Q: What does MACE-MPA-0 (machine-learned potential) give for Ge$_3$Si (space group P$\bar{4}$m2, No. 115) ((001)-plane biaxial strain: +1.5%)?
A: The volume is 23 A^3/atom.

Task: estimate the PET-OMat-S (machine-learned potential) result for dolomite CaMgC$_2$O$_6$ ((0001)-plane biaxial strain: -2%).
Answer: volume 11 A^3/atom
When unstrained CaMgC2O6 (R-3) is measured, the volume is 10.67 Å³/atom (diffraction).